| Compound | Space group | Case | experiment | Functional | Remark | ω_max(Γ) [1/cm] |
|---|---|---|---|---|---|---|
| SnS2 (tin disulfide) | - | two-dimensional crystal | - | rev-vdW-DF2 | without LO-TO splitting | 340 |
| PbSrSn2O6 | P-6m2 | - | - | SevenNet-l3i5 (machine-learned potential) | without LO-TO splitting | 581 |
| Li3VO4 (lithium orthovanadate) | Pmn2_1 | +1.5% (001) biaxial strain | unstrained Li3VO4 (Pmn21): highest zone-centre phonon 884 cm⁻¹ (powder, infrared absorption) | PBEsol | without LO-TO splitting | 838 |
| SnSiO4 | P2 | - | - | MACE-MPA-0 (machine-learned potential) | without LO-TO splitting | 1002 |
| CuCo2S4 | Fd-3m | at 5 GPa | - | CHGNet 0.3.0 (machine-learned potential) | without LO-TO splitting | 423 |
| InGaAl2Sb4 | P-4m2 | - | - | r2SCAN | without LO-TO splitting | 330 |
| NiSi (nickel monosilicide) | Pmmn | - | NiSi (Pnma): highest zone-centre phonon 398 cm⁻¹ (film, Raman scattering at room temperature) | PET-OMat-S (machine-learned potential) | without LO-TO splitting | 412 |
| GaAg3 | Pm-3m | - | - | SevenNet-0 (machine-learned potential) | without LO-TO splitting | 142 |